Computed values

Compound & Symmetry & System & Functional & Remark & Result & experiment \\
\hline
Li$_{3}$TaSe$_{2}$Te$_{2}$ & Cmm2 & - & PBEsol & - & density 3.979 g/cc; mean nearest-neighbour distance 2.518 angstrom; unit-cell edge length a 8.633 angstrom; lattice constant b 9.345 angstrom; c lattice constant 6.362 angstrom; average distance from the Li site to its 6 nearest neighbors 2.852 angstrom & - \\
VSi$_{5}$C$_{6}$ & P3m1 & - & PBE & - & DOS within ~0.4 eV of E$_{F}$ 0.172 states/eV per atom; spin polarisation in the vicinity of the Fermi level 30.81 %; largest local spin magnetic moment μ$_{spin}$ 0.532 μB & - \\
TiTaSiGe & Pmmm & - & PBEsol & - & computed bandgap 0.00 eV & - \\
low cristobalite (SiO$_{2}$) & - & +4.5% shear, axes [001] and [100] & LDA & - & mean nearest-neighbour distance 1.611 angstrom; minimum first-shell distance around Si 1.607 angstrom; largest Si–ligand distance in the first coordination shell 1.622 angstrom & - \\
HfTiI$_{8}$ & P2 & -1% uniaxial strain parallel to [100] & PBE+D3(BJ) & - & largest Ti–ligand distance in the first coordination shell 2.952 angstrom; average transverse strain 0.231 % & - \\
Cu2InGaO4 & C2/m & - & r2SCAN & - & formation energy -1.39 eV atom⁻¹ & - \\
YSc$_{2}$In$_{2}$N$_{5}$ & R-3m & ordered R-3m structure with 25% unlike-atom pairs & PBEsol & - & E − E(R-3m order, 0% unlike pairs) 9.092 meV/atom & - \\
Bi2Te3 & R-3m & +0.8% biaxial strain in the (0001) plane & PBE+D3(BJ) & - & unit-cell edge length a 4.428 angstrom; c lattice constant 29.96 angstrom; density 7.839 g/cc; mean nearest-neighbour distance 3.111 angstrom; minimum first-shell distance around Te 3.077 angstrom; largest Te–ligand distance in the first coordination shell 3.250 angstrom & unstrained Bi2Te3 (R-3m): a = 4.38, c = 30.57 Å; unstrained Bi2Te3 (trigonal, R-3m): density 7.86 g/cm³ \\
Ba$_{2}$HfPbO$_{6}$ & P4/mmm & - & MACE-MPA-0 (machine-learned potential) & without LO-TO splitting & maximum zone-center phonon frequency (no LO-TO splitting) 645 cm-1 & - \\
TaW & Cmmm & - & PBE & - & atomic volume 17.1 Å³/atom & - \\
Ga$_{3}$Al$_{3}$AsP$_{5}$ & P1 & - & PBE+D3+SOC & - & hole effective mass m$_{h}$* harmonically averaged over directions 0.260 m_e & - \\
LiNbO3-type MgTiO$_{3}$ & R3c & - & rigid-ion Morse (force field) & - & elastic stiffness coefficient c$_{44}$ 98.02 GPa; ν (Hill average) 0.274; v$_{L}$ (polycrystal) 9.267 km s⁻¹; speed of sound (shear waves, polycrystal) 5.171 km s⁻¹; Θ$_{D}$ (elastic) 788.2 K & MgTiO3 (R-3): Debye temperature 687 K (from elastic constants, from the density and sound velocities measured by Liebermann); MgTiO3 (ilmenite structure, R-3): longitudinal speed of sound 8.38 km/s (polycrystal), transverse speed of sound 4.49 km/s (polycrystal) \\